Simulation summary

PbTi3O7 [P21/m]
functional: PET-OMat-S (machine-learned potential)
cell volume per atom: 12.6 Å3/atom

cubic perovskite SrNbO3 [Pm-3m], +0.8% biaxial strain in the (111) plane
functional: r2SCAN meta-GGA
cell volume per atom: 13.3 Å3/atom
measured: unstrained SrNbO3 (Pnma): volume = 13.07 Å³/atom (diffraction)